Calculated properties

Mg11AuZn2Ga2 (P1), middle pair by HSE (remark: doubtful: it includes the strain energy of another functional's geometry) -> energy of the pair relative to the two isolated defects -0.146 eV
HfSnPtS6 (P312) by HISS -> theoretical band gap 2.58 eV
HfZr<sub>2</sub>Rh<sub>3</sub> (Immm, no. 71), (0 1 0) facet, 8.7-Å-thick slab by GGA-PBEsol -> surface energy 2.18 J m⁻²
Sc<sub>2</sub>IrInO<sub>8</sub> (Cmmm, no. 65), v<sub>O</sub><sup>0</sup> (next to 1 Ir), pure-element reservoirs, 24-atom supercell by r²SCAN -> formation energy 1.90 eV
BaAu<sub>11</sub>Zn (C2/m, no. 12) by GGA-PBEsol -> bulk modulus B<sub>0</sub> 125 GPa
LaPdCd (P31m, no. 157), Cd<sub>La</sub><sup>0</sup>, pure-element reservoirs, 27-atom supercell by HSE (remark: doubtful: it includes the strain energy of another functional's geometry) -> formation energy 1.50 eV
TaNbMo<sub>6</sub> (P4/mmm, no. 123), W<sub>Nb</sub>, on 1 of 4 sublattice sites by LDA (remark: doubtful: it includes the strain energy of another functional's geometry) -> energy of substitution 0.16 eV
MgCu<sub>2</sub>SnSe<sub>4</sub> (P-42m, no. 111) by HSE (remark: doubtful: the average over energy may be far from the value at the Fermi level itself, and can even change the other way) -> DOS within ~0.4 eV of E<sub>F</sub> 0.022 states/eV per atom
Y<sub>5</sub>AgZn<sub>2</sub> (Fmmm, no. 69), Cd<sub>Zn</sub>, on 1 of 8 sublattice sites by r2SCAN+SOC -> DOS within ~0.4 eV of E<sub>F</sub> 1.042 states/eV per atom
Sc3Au2CuZn3 (P-62m), (10-10) surface, 12.2 Å film by r²SCAN -> ⟨d<sub>NN</sub>⟩ 2.624 Å, geometric slab thickness excluding atomic radii 10.52 Å, minimum nearest-neighbour distance 2.490 Å
NdBr3 (Cmcm) by rVV10+U -> maximum spin magnetic moment on a single atom 2.883 Bohr magnetons
In<sub>3</sub>Ga<sub>5</sub>Se<sub>4</sub>S<sub>4</sub> (Pm, no. 6) by PET-OMat-S+D3(BJ) (machine-learned potential) -> average volume per atom 24.8 Å3/atom
WMo<sub>9</sub>Ge<sub>4</sub>Si<sub>2</sub> (P1, no. 1), v<sub>Mo</sub><sup>0</sup> (site 5 of 8), pure-element reservoirs, 32-atom supercell by AM05 (remark: doubtful: it includes the strain energy of another functional's geometry) -> formation energy 1.86 eV
NiIn<sub>3</sub> (P4<sub>2</sub>/mnm, no. 136) by SevenNet-0 (machine-learned potential) (remark: without LO-TO splitting) -> top zone-centre optical mode 192 cm⁻¹
VNi<sub>3</sub>RuSi<sub>3</sub> (I2<sub>1</sub>2<sub>1</sub>2<sub>1</sub>, no. 24) by PET-OMat-S (machine-learned potential) -> bulk modulus B<sub>0</sub> 192 GPa
Ru3Pt2Ni (P3m1), (11-20) surface, 8.1 Å film by GGA-PBEsol -> WF 4.93 eV
ZrBrClI<sub>2</sub> (C2, no. 5) by r2SCAN+D3(BJ) -> average volume per atom 35.9 Å3/atom
RbAmO<sub>2</sub>F<sub>2</sub> (R-3m, no. 166), (11-20) facet, 8.5-Å-thick slab by HSE12s -> net magnetic moment μ 0.67 μB per atom
NaLiCa<sub>2</sub>In<sub>2</sub>F<sub>12</sub> (P3, no. 143) by TM (remark: doubtful: it includes the strain energy of another functional's geometry) -> formation energy referenced to the P3 phases of NaCaInF<sub>6</sub> and LiCaInF<sub>6</sub> 2.864 meV per atom
LaAg<sub>4</sub>Al<sub>2</sub>, (100) film, around 10 Å in thickness, indices relative to the ordered structure's axes, outermost Ag exchanged for Li by r²SCAN -> WF 2.92 eV
LuTaO4 (C2/m), S substituting for O (next to 1 Lu and 2 Ta), 1 in 24 by HSE -> theoretical largest energy gap near the Fermi level 4.348 eV, theoretical E<sub>gap</sub> (HOMO-LUMO) 4.348 eV
Mg<sub>5</sub>In<sub>2</sub>Sn<sub>2</sub>, (001) film, with a thickness of about 12 Å, orientation given in the ordered crystal's own axes by LDA -> WF 3.93 eV
eulytine (Bi<sub>4</sub>Si<sub>3</sub>O<sub>12</sub>), Mg<sub>Bi</sub>, on 1 of 8 sublattice sites by HSE -> theoretical largest energy gap near the Fermi level 5.155 eV, theoretical E<sub>gap</sub> (HOMO-LUMO) 0.000 eV, net spin magnetisation per cell 0.999 Bohr magnetons, maximum spin magnetic moment on a single atom 0.062 Bohr magnetons [expt.: undoped Bi4Si3O12 (I-43d): optical gap = 4.35 eV (single crystal, transmission cut-off wavelength)]
MgNi<sub>5</sub>, (010) film, t ≈ 11 Å, outermost Ni atoms replaced with Au by mBEEF -> net magnetic moment μ 0.24 μB per atom
HfZrInAl (P4mm, no. 99), Hf<sub>i</sub><sup>0</sup>, pure-element reservoirs, 32-atom supercell by PET-OMat-S (machine-learned potential) -> formation energy 4.08 eV
CaPdCd (Pnma, no. 62), v<sub>Ca</sub><sup>0</sup>, pure-element reservoirs, 24-atom supercell by PET-OMAD-S (machine-learned potential) -> formation energy 2.74 eV
chalcopyrite CuInTe<sub>2</sub>, Pb<sub>Cu</sub>, on 1 of 8 sublattice sites by r²SCAN (remark: doubtful: the k-mesh, or the interpolation on it, may be too coarse) -> cell parameter a 6.367 Å, c-axis lattice parameter 12.59 Å
Ti<sub>5</sub>Co<sub>4</sub>Al (P4/mmm, no. 123) by r²SCAN (remark: doubtful: it relaxed to a cell whose proportions differ from the given one's by over 8%) -> DOS within ~0.2 eV of E<sub>F</sub> 0.567 states/eV per atom, DOS spin polarization near E<sub>F</sub> 60.92 %, maximum spin magnetic moment on a single atom 1.476 Bohr magnetons
ZrCoNiSn (F-43m, no. 216), Ir<sub>Co</sub>, on 1 of 8 sublattice sites by HISS -> DOS within ~0.4 eV of E<sub>F</sub> 0.592 states/eV per atom
Ag<sub>2</sub>Ga<sub>2</sub>SSe<sub>3</sub> (C2, no. 5) by rev-vdW-DF2 -> theoretical minimum direct energy gap 0.426 eV
V<sub>2</sub>Sn<sub>3</sub>S<sub>10</sub> (C2/m, no. 12) by r²SCAN -> net magnetic moment μ 0.13 μB per atom
orthorhombic tantalum molybdenum rhenium selenide TaMo2ReSe8 (Pmm2), neutral Se vacancy (next to 2 Mo and 1 Re), simulation box of 24 atoms by rVV10 -> DOS within ~0.4 eV of E<sub>F</sub> 0.453 states/eV per atom, net spin magnetisation per cell 0.000 Bohr magnetons, maximum spin magnetic moment on a single atom 0.000 Bohr magnetons